First-principles data

## orthorhombic BaMgY₂O₅ (space group No. 71), (100) surface plane, film thickness 7.5 Å
DFT (LDA) results
computed energy band gap: 2.52 eV

## orthorhombic MnCoGe
DFT-r2SCAN results
computed energy band gap: 0.00 eV

## hexagonal Hf₂N₂Se (space group No. 194)
DFT-r2SCAN results
computed energy band gap: 0.95 eV

## Nb3WMo8 (space group Immm), (001) surface, 14.2 Å film
HSEsol results
computed energy band gap: 0.00 eV

## tetragonal K₃VO₄ (space group No. 121)
DFT-HSE06 results
computed energy band gap: 5.13 eV

## hexagonal CrAl₃ (space group No. 194), (0001) surface plane, film thickness 9.1 Å
TM results
computed energy band gap: 0.00 eV

## monoclinic Pt₃Pd₇ (space group No. 12)
r2SCAN+SOC results
computed energy band gap: 0.00 eV

## tetragonal ZrS (space group No. 129)
HSE03 results
computed energy band gap: 0.00 eV
expt.: ZrS (NaCl type, Fm-3m): band gap 0 eV (a metal, no gap)

## monoclinic NdH₂O₂Cl (space group No. 11)
GAM results
computed energy band gap: 0.15 eV

## monoclinic AgNCO (space group No. 11), sheet, 3-layer slab
vdW-DF-C09 results
computed energy band gap: 3.08 eV

## Zn2TaN3 (space group Cmc21), (100) surface, 9.7 Å film
DFT-HSE06 results
computed energy band gap: 3.48 eV
expt.: Zn2TaN3 (alloy, P63mc): band gap 2.4 eV (film, UV-Vis absorption)

## monoclinic W₅Ag₂ (space group No. 12)
HISS results
computed energy band gap: 0.00 eV